## Pb6OTe5 (space group C2/m), (001)-plane biaxial strain: +1.2%
GFN1-xTB (tight binding) results
volume: 27 Å³ per atom

## C15 Co2Ti (space group Fd-3m)
r2SCAN meta-GGA results
volume: 12 Å³ per atom
lab value: volume 12.55 Å³/atom (diffraction)

## SrBiMnO4 (space group C2)
PBE+U results
volume: 15 Å³ per atom

## PbGeSi4 (space group Imm2)
DFT (PBEsol) results
volume: 23 Å³ per atom

## ReMoS4 (space group Pm), +1% uniaxial strain parallel to [100]
r2SCAN+D3(BJ) results
volume: 18 Å³ per atom

## CdPbTe2 (space group P3m1), P = 1.5 GPa
PET-OMAD-S+D3(BJ) (machine-learned potential) results
volume: 37 Å³ per atom

## AlGaN2 (space group Pmc21), -2% uniaxial strain parallel to [010]
r2SCAN meta-GGA results
volume: 11 Å³ per atom

## Cr3O (space group P-31c)
CHGNet 0.3.0 (machine-learned potential) results
volume: 10 Å³ per atom

## PdTe2 (space group Pa-3)
PET-MAD-S 1.6 (machine-learned potential) results
volume: 25 Å³ per atom
lab value: PdTe2 (P-3m1): volume 23.90 Å³/atom (113 K, diffraction)

## ZrTaBa2O6 (space group P4/mmm), P = 5 GPa
PBE+rVV10L results
volume: 14 Å³ per atom

## Pt2MoSi3 (space group Pmc21), +2% uniaxial strain parallel to [100]
r2SCAN meta-GGA results
volume: 15 Å³ per atom
lab value: unstrained Pt2MoSi3 (Pmc21): volume 14.57 Å³/atom (293 K, diffraction)

## Al2In4B2Sb3As5 (space group P1)
r2SCAN meta-GGA results
volume: 25 Å³ per atom